DFT results

Formula & Symmetry & System & Theory & Remark & Result & experimental value \\
\hline
AlNTi2 MAX phase & - & - & RPA@PBEsol & doubtful: it includes the strain energy of another functional's geometry & formation energy -1.17 eV/atom & - \\
ordered Ta0.5Nb0.5Co2 & P-3m1, trigonal & P-3m1 site ordering, fraction of unlike pairs = 38% & PBEsol+DMFT & - & largest lasting moment of a d shell in the paramagnet 0.406 μB; largest instantaneous moment of a d shell 1.765 μB; mass enhancement of the quasiparticles 1.465 & - \\
vanadium(III) chloride (VCl3) & C2/m, monoclinic & - & rVV10 & - & volume 22.4 Å³/atom & VCl3 (R-3): volume = 22.62 Å³/atom (diffraction) \\
CuF5Hg & C2/m, monoclinic & - & WC & - & density of states within about 0.2 eV of the Fermi level 0.246 states/eV per atom; spin polarisation near the Fermi level 31.02 %; largest spin moment on one atom 0.629 μB & - \\
Fe2InMn & P4/mmm, tetragonal & - & DFT-PBEsol & - & formation energy 0.22 eV/atom & - \\
ordered TaPdGe0.5Si0.5 & Pmc2_1, orthorhombic & - & AM05 & - & density of states within about 0.4 eV of the Fermi level 0.527 states/eV per atom & - \\
Al2CoCuRu2Ti2 & P-4m2, tetragonal & P-4m2 site ordering, fraction of unlike pairs = 67% & AM05 & - & density of states within about 0.4 eV of the Fermi level 0.413 states/eV per atom & - \\
Cu4Pd8Sc3Y & Immm, orthorhombic & under uniaxial strain of -1.5% in the [001] direction & DFT (r2SCAN) & - & volume 15.6 Å³/atom & - \\
niobium disulphide (NbS2) & P6_3/mmc, hexagonal & under uniaxial strain of -3% in the [11-20] direction & HSE06+D3(BJ) & - & calculated band gap 0.00 eV & unstrained NbS2 (phase not stated): band gap = 0 eV (a metal, no gap) \\
AgAs2La2O & C2/m, monoclinic & under uniaxial strain of -0.8% in the [001] direction & hybrid DFT (HSE06) & - & calculated band gap 0.48 eV & - \\
Ag9InSn2 & P-6m2 & -1.5% biaxial strain in the (0001) plane & PET-OMat-S (machine-learned potential) & - & energy relative to the unstrained cell 4.122 meV/atom; mean in-plane stress, positive in tension -2.288 GPa & - \\
Ag3Pt2 & I4/mmm, tetragonal & - & DFT (r2SCAN) & - & elastic constant C33 184.8 GPa; elastic constant C44 53.48 GPa; Poisson's ratio (Hill average) 0.379; longitudinal speed of sound in a polycrystal 3.811 km/s; transverse speed of sound in a polycrystal 1.685 km/s; elastic Debye temperature 223.2 K & - \\